Calculated properties

At the DFT (PBE) level, Sn₈AuPd (C222) shows a V/N of 25.7 Å^3/atom. According to DFT (PBEsol), wurtzite aluminum arsenide (101̄0) (17.4 Å slab) has an electron affinity χ of 3.88 eV. Experimentally, AlAs (zincblende, F-43m) has an electron affinity of 3.5 eV (298 K). At the PBE+D3 level, Al₂PAs (010) (Cm) (4.0 Å slab) shows an electron affinity χ of 3.53 eV. According to PBE+D3(BJ), a neutral selenium self-interstitial (Seᵢ) in MoSSe (P6̄m2) (relative to the pure elements, supercell of 36 atoms) (remark: doubtful) has a formation enthalpy of 2.22 eV. At the DFT (r2SCAN) level, a neutral vacant tungsten site (Vac_W) in MoWSi₄ (Cmme) (relative to the pure elements, supercell of 36 atoms) (remark: doubtful: it includes the strain energy of another functional's geometry) shows a formation enthalpy of 3.56 eV. According to PET-OMat-S (machine-learned potential), hafnium germanate (100) (Cmmm) (13.1 Å slab) has a surface energy of 0.80 J/m^2. According to rev-vdW-DF2, MoNb₂CN₂ (112̄0) (P6̄m2) (7.4 Å slab) has a N(E) within ~0.2 eV of EF of 0.613 states/eV per atom. According to DFT (r2SCAN), AlScGaInO₆ (Cm) (remark: doubtful: it includes the strain energy of another functional's geometry) has a ΔH_mix relative to InGaAl₂O₆ (Cm) and InGaSc₂O₆ (Cm) of 82.54 meV atom⁻¹. At the DFT (PBEsol) level, alpha-boron oxide shows a length of lattice vector a of 4.351 Å and a c-axis lattice parameter of 8.340 Å. In experiments on it, a = 4.336, c = 8.34 Å. At the DFT (PBE) level, neutral hafnium on the zirconium site (Hf_Zr) (14-fold site) in Al₂Zr₃Hf₃N₂ (Amm2) (relative to the pure elements, supercell of 30 atoms) (remark: doubtful: it includes the strain energy of another functional's geometry) shows a formation enthalpy of 0.06 eV. According to DFT (r2SCAN), a neutral vacant tin site (Vac_Sn) in SnMgP₂ (I4̄2d) (32-site supercell) has an average outward displacement of the defect's nearest neighbors of -0.034 Å and a maximum host-atom displacement Δr_max of 0.074 Å. At the PET-OMat-S (machine-learned potential) level, NiCoGeSi (P4mm) (remark: without LO-TO splitting) shows a top zone-centre optical mode of 356 cm⁻¹. At the DFT (PBE) level, substitutional chlorine on the sulfur site (Cl_S) (site 3 of 3) in aluminum sulfide (Cc) (substitution level 1/18) shows an energy of substitution of 1.19 eV. According to DFT (r2SCAN), silver sulfide (010) (Cmcm) (13.9 Å slab) has a mean nearest-neighbor separation of 2.422 Å, a slab thickness d between the centres of the outermost atoms of 13.74 Å and a smallest interatomic separation of 2.380 Å. At the DFT (PBEsol) level, the (100) surface of Fe3Ni2 (C2/m) (17.0 Å film) shows a mean nearest-neighbor separation of 2.371 Å, a slab thickness d between the centres of the outermost atoms of 15.64 Å and a smallest interatomic separation of 2.286 Å. At the DFT (PBEsol) level, TaVC₂ (110) (P4/mmm) (8.6 Å slab) shows a work function φ of 3.88 eV. At the MACE-MPA-0 (machine-learned potential) level, YInAlGaO6 (R3) shows a bulk modulus B of 142 GPa. At the DFT (PBE) level, rhombohedral lanthanum gallate (R3̄c) shows a static relative permittivity of 43.2. Experiment gives LaGaO3 (Pnma) a static permittivity of 27 (by microwave measurement, on a polycrystal). According to DFT (PBEsol), VTa₄TiC₄ (C2/m) has a N(E) within ~0.4 eV of EF of 0.286 states/eV per atom. At the rVV10 level, a neutral vacant molybdenum site (Vac_Mo) (site 2 of 2) in Mo₂WTaSe₈ (Pmm2) (24-site supercell) shows a N(E) within ~0.4 eV of EF of 0.622 states/eV per atom. According to DFT (r2SCAN), MoSi2-type Au₂Al has a calculated bandgap energy of 0.00 eV. As measured, Au2Al (phase not stated) has a band gap of 0 eV (metallic, no gap). At the DFT (PBE) level, neutral arsenic on the silicon site (As_Si) in FeSiAs (F4̄3m) (relative to the pure elements, supercell of 24 atoms) shows a formation enthalpy of 0.23 eV. According to SevenNet-l3i5 (machine-learned potential), substitutional carbon on the nitrogen site (C_N) (next to 3 Ga and 1 Sc) in ScGa₂N₃ (P6₃mc) (substitution level 1/24) has an energy of substitution of 2.76 eV. According to r2SCAN+rVV10, Sn₄Pt (110) (Ccce) (5.6 Å slab) (remark: doubtful: it includes the strain energy of another functional's geometry) has a surface energy of 0.72 J/m^2. At the DFT (PBEsol) level, S substituting for N (site 6 of 8) in GeSi2N4 (Pm) (1 in 16) shows a total magnetic moment per cell of 0.996 Bohr magnetons and a largest atomic spin magnetic moment of 0.206 Bohr magnetons. At the DFT (PBE) level, AlB₂P₂As (112̄0) (P3m1) (3.5 Å slab) shows a mean nearest-neighbor separation of 1.967 Å, a slab thickness d between the centres of the outermost atoms of 2.621 Å and a smallest interatomic separation of 1.845 Å. At the DFT (PBEsol) level, GaAgBeS₃ (P1̄) shows a me* of 0.24 mₑ. According to HSE06@PBE, W₂SSe₃ (P3m1) has a calculated max. energy gap near EF of 1.276 eV and a calculated energy gap between occupied and unoccupied states of 1.276 eV. According to DFT (LDA), a neutral vacant sulfur site (Vac_S) in NbSSe (P6̄m2) (relative to the pure elements, supercell of 24 atoms) (remark: doubtful: it includes the strain energy of another functional's geometry) has a formation enthalpy of 2.73 eV. At the r2SCAN+rVV10 level, AlMoB MAB phase (001) (9.3 Å slab) (remark: doubtful: it includes the strain energy of another functional's geometry) shows a surface energy of 3.23 J/m^2. According to r2SCAN+D3(BJ), a neutral In-on-Cu antisite in AgCuIn4 (I422) (24-atom cell, from the pure elements) has a formation enthalpy of 0.38 eV. At the PBE+D3(BJ) level, a sheet of VHfS₄ (P2/c) (number of layers: 1) shows a mean nearest-neighbor separation of 2.401 Å, a thickness t measured between outermost atomic centres of 2.953 Å, a length of lattice vector a of 5.898 Å and a cell length b of 6.857 Å.